In2PbFeCl6 (R-3)
functional: MACE-MPA-0 (machine-learned potential)
remark: without LO-TO splitting
highest phonon wavenumber at q = 0 (without LO–TO splitting): 242 cm^-1

tetragonal tungsten phosphide (I4<sub>1</sub>md)
functional: rMS-RPBEl
computed energy gap: 0.00 eV
expt.: WP (B31, Pnma): band gap = 0 eV (a metal, no gap)

W2AlInS8 (Cm)
functional: DFT (PBEsol)
atomic volume: 18.9 Å3/atom

triclinic C<sub>4</sub>H<sub>4</sub>GaI<sub>3</sub>N<sub>2</sub> (P-1)
functional: optPBE-vdW
CBM effective mass: 4.99 mₑ

monoclinic gold(III) chloride (P2<sub>1</sub>/c), at 2 GPa
functional: rev-vdW-DF2
atomic volume: 23.4 Å3/atom
expt.: AuCl3 (P21/c) at ambient pressure: volume = 26.81 Å³/atom (diffraction)

tetragonal Al<sub>4</sub>CuNiRu<sub>2</sub> (P4mm)
functional: HSE06 hybrid DFT
elastic stiffness c33: 311.4 GPa
elastic stiffness c44: 97.35 GPa
ν<sub>H</sub>: 0.257
isotropic aggregate V<sub>P</sub>: 6.653 km/s
S-wave velocity of the polycrystalline material: 3.804 km/s
Debye temperature Θ<sub>D</sub> from the average sound velocity: 536.8 K

V3Fe2Co3 (Pm), on the lattice of Mn3Fe2Co3
functional: DFT (PBEsol)
⟨d<sub>NN</sub>⟩: 2.318 Å
average distance from the V site to its 12 nearest neighbors: 2.492 Å

monoclinic AlGa<sub>2</sub>P<sub>3</sub> (Cm), at 1 GPa
functional: DFT (PBEsol)
remark: doubtful
CBM effective mass: 0.28 mₑ

hexagonal Ni<sub>7</sub>Sn (P-6m2)
functional: r2SCAN meta-GGA
remark: doubtful: it includes the strain energy of another functional's geometry
E<sub>f</sub>: 0.02 eV/atom

monoclinic bromine (P2<sub>1</sub>/c)
functional: evGW0@r²SCAN
computed E<sub>g</sub>^dir: 2.951 eV

rhombohedral CdCrF<sub>6</sub> (R-3)
functional: HSE06 hybrid DFT
maximum local spin moment: 1.743 Bohr magnetons

tetragonal Al<sub>8</sub>Cu<sub>4</sub>Lu (I4/mmm)
functional: DFT (PBEsol)
DOS near E<sub>F</sub> (about ±0.4 eV): 0.265 states/eV per atom

rhombohedral Cd<sub>5</sub>S<sub>4</sub>Se (R3m), -1% biaxial strain in the (0001) plane
functional: DFT (PBEsol)
CBM effective mass: 0.09 mₑ

monoclinic iron disilicide (C2/m)
functional: DFT (PBEsol)
atomic volume: 12.0 Å3/atom
expt.: FeSi2 (P4/mmm): volume = 12.47 Å³/atom (diffraction)

monoclinic In<sub>2</sub>Ni<sub>3</sub>Pd<sub>2</sub> (C2/m), +4.5% shear strain between [100] and [010]
functional: HSEsol
DOS near E<sub>F</sub> (about ±0.2 eV): 0.378 states/eV per atom
E<sub>strain</sub>: 5.586 meV per atom
τ: 2.977 GPa

RuFe2AlC (P4/mmm)
functional: HSE06 hybrid DFT
magnetization M: 0.90 μB per atom

rhombohedral Ca<sub>4</sub>Co<sub>3</sub>Ir<sub>3</sub>Pb<sub>2</sub> (R-3m), +3% biaxial strain in the (0001) plane
functional: DFT (PBEsol)
DOS near E<sub>F</sub> (about ±0.4 eV): 0.997 states/eV per atom
spin polarization near E<sub>F</sub>: -37.11 %
maximum local spin moment: 1.213 Bohr magnetons
E<sub>strain</sub>: 18.42 meV per atom
mean in-plane normal stress in the tension-positive convention: 5.182 GPa

tetragonal C<sub>2</sub>La<sub>2</sub>Zn (I4/mmm)
functional: OFR2
atomic volume: 19.3 Å3/atom

Sc2Ru3Co (R-3m), +1% uniaxial strain along [0001]
functional: DFT (PBEsol)
DOS near E<sub>F</sub> (about ±0.2 eV): 0.926 states/eV per atom
spin polarization near E<sub>F</sub>: -23.23 %
maximum local spin moment: 0.523 Bohr magnetons
magneto-crystalline anisotropy energy per atom (positive values indicate an easy axis): 0.029 meV per atom
K<sub>MCA</sub> (> 0 for an easy axis): 0.302 MJ/m³
local orbital moment on the most magnetic species: 0.061 Bohr magnetons

monoclinic C<sub>2</sub>H<sub>6</sub>Zn (P2<sub>1</sub>/c), at 4 GPa
functional: r²SCAN+D3(BJ)
computed E<sub>g</sub>^dir: 4.899 eV

rhombohedral S<sub>2</sub>ScTl (R-3m)
functional: HISS
computed energy gap: 1.43 eV
expt.: S2ScTl (P63/mmc): band gap = 1.51 eV (optical)

orthorhombic BiCa<sub>2</sub>InS<sub>5</sub> (Cmc2<sub>1</sub>), at 6 GPa
functional: HSE12
computed energy gap: 2.64 eV

Cs4Se2TeS3 (Cc), P1 order with 38% unlike pairs
functional: DFT (PBEsol)
remark: doubtful: a label or description may not fit the structure that was computed
energy per atom referenced to the P1-ordered phase with 75% unlike pairs: -2.736 meV per atom

SiCl3 (R-3), -2.4% biaxial strain in the (0001) plane
functional: r²SCAN+rVV10
CBM effective mass: 1.59 mₑ